formula & symmetry & case & method & result & lab value \\
\hline
SrBr2 & P42/mnm & - & DFT-r2SCAN & atomic volume 39.3 Å^3/atom & SrBr2 (P4/n): volume 32.08 Å³/atom (diffraction) \\
monoclinic ordered In$_{0.4}$Al$_{0.6}$N & C2, no. 5 & - & DFT-r2SCAN & E$_{form}$ -0.97 eV/atom & - \\
tetragonal In$_{2}$BeGeSb$_{4}$ & I$\bar{4}$, no. 82 & - & DFT-r2SCAN & B$_{0}$ 50 GPa & - \\
tetragonal HgLi$_{2}$Te$_{2}$ & I$\bar{4}$2d, no. 122 & (1 1 2) facet & r²SCAN+rVV10 & surface energy γ 0.22 J m-2 & - \\